[DFT (r2SCAN)] Rh2Sb (Pnma, #62): atomic volume = 16 Å^3/atom; vs expt.: volume = 15.89 Å³/atom (diffraction)
[r2SCAN+U] Ag2Cr3O10 (P1, #1): atomic volume = 15 Å^3/atom
[DFT (r2SCAN)] LuNiGa (P-62m, #189): atomic volume = 17 Å^3/atom
[DFT (r2SCAN)] Y2UO6 (P-3m1, #164): atomic volume = 13 Å^3/atom
[r2SCAN+U] Rb2KFeF5 (Pccn, #56): atomic volume = 19 Å^3/atom
[DFT (r2SCAN)] YFe2B2 (I4/mmm, #139), without spin polarization: atomic volume = 12 Å^3/atom
[DFT (PBE)] Sc3Ni4Si4 (Immm, #71): atomic volume = 14 Å^3/atom
[r2SCAN+U] Ba2NbMoO6 (Fm-3m, #225): atomic volume = 14 Å^3/atom
[r2SCAN+U] PaVF6 (Fm-3m, #225): atomic volume = 20 Å^3/atom
[DFT (r2SCAN)] MgTiIrGa (F-43m, #216): atomic volume = 15 Å^3/atom
[r2SCAN+U] vanadium monoxide (VO) (P-3m1, #164): atomic volume = 10 Å^3/atom; vs expt.: VO (Fm-3m): volume = 8.74 Å³/atom (diffraction)
[DFT (r2SCAN)] ZrPtSi (P-62m, #189): atomic volume = 16 Å^3/atom; vs expt.: ZrPtSi (Pnma): volume = 16.17 Å³/atom (295 K, diffraction)